DFT results

Compound; Space group; Functional; Volume [Å³/atom]; experiment
silicon; #12; Tersoff (force field); 21.1; Si (Fd-3m): volume 20.02 Å³/atom (diffraction)
B2 KCl; Pm-3m; DFT (PBE); 28.1; KCl (Fm-3m): volume 31.08 Å³/atom (298 K, diffraction)
Sn2GePb; #156; DFT (PBEsol); 33.0; -
germanium disulfide-II; -; DFT (PBEsol); 23.4; volume 22.88 Å³/atom (diffraction)
In2Al5Ga; #69; DFT (PBE); 19.7; -
RuCuAl4; #123; PET-OMat-S (machine-learned potential); 16.6; -
AuGa; #62; DFT (PBEsol); 17.4; volume 17.14 Å³/atom (diffraction)
KCoNiIn9; #187; DFT (PBEsol); 23.0; -